First-principles data

## BaSiO<sub>3</sub> (space group P2<sub>1</sub>2<sub>1</sub>2<sub>1</sub>, #19), wavelength: 184, thickness: 2000, diameter: 50, bias: 3, gap: HSE06, bands: semilocal
HSE06, with r2SCAN's spin-orbit correction results
computed absorber energy bandgap (E<sub>g</sub>) in the photodiode: 6.37 eV

## HgAg<sub>2</sub>GeTeS<sub>3</sub> (space group P1, #1)
r2SCAN+rVV10 results
total magnetic moment per atom: 0.0 μB/atom

## orthorhombic CoSmO<sub>3</sub>
r2SCAN meta-GGA results
ρ: 8.09 g/cc
formation energy ΔE<sub>cp</sub> relative to the most competing phases: 7 meV per atom
experimental value: density 8.04 g/cm³ (perovskite, from unit-cell volume)

## coesite (SiO<sub>2</sub>) (space group C2/c, #15)
PBEsol, Reuss's bound at 300 K results
Reuss-averaged bulk modulus at 300 K (PBEsol): 92.1 GPa
experimental value: bulk modulus 103 GPa (coesite-I (monoclinic), single crystal, single-crystal XRD in diamond anvil cell)